When tetragonal InZn₂Pd₃ (P4/mmm) is calculated with r2SCAN, the DOS within ~0.2 eV of E_F is 0.361 states/eV per atom.

When trigonal Al₂Mg₂Se₃Te₂ (P3̄m1) is calculated with HSE06+D3, the theoretical band gap is 2.63 eV.

When tetragonal yttrium antimonide (YSb) (P4/mmm) is calculated with PBEsol (remark: doubtful), the cell volume per atom is 26.3 Å3/atom. In the lab, YSb (Fm-3m) shows a volume of 29.28 Å³/atom (diffraction).

When orthorhombic Pt₂Co₃W₃ (Pmm2) is calculated with r2SCAN-L (remark: doubtful: it includes the strain energy of another functional's geometry), the enthalpy of formation is 0.15 eV atom⁻¹.